{"formula": "NaMnAs", "sg": "No. 129", "xc": "TASK", "harmonic average of the effective mass of holes over crystal directions [m0]": 0.462, "maximum local spin moment [Bohr magnetons]": 4.016, "measured": "ordered moment 4 μB (tetragonal Cu2Sb-type, powder, for Mn, neutron diffraction)"}
{"formula": "YScAl2N4", "sg": "No. 8", "xc": "r2SCAN meta-GGA", "harmonic average of the effective mass of holes over crystal directions [m0]": 0.556}
{"formula": "CdSnO3", "sg": "C2/m", "case": "-1.2% uniaxial strain along [010]", "xc": "TPSS", "remark": "doubtful", "harmonic average of the effective mass of holes over crystal directions [m0]": 1.282}
{"formula": "ordered In0.75Al0.25N", "sg": "No. 6", "case": "uniaxially strained by +1% along [100]", "xc": "GGA-PBEsol", "harmonic average of the effective mass of holes over crystal directions [m0]": 0.145, "E(ε) − E(0) [meV atom⁻¹]": 0.908, "tension-positive uniaxial stress [GPa]": 2.181}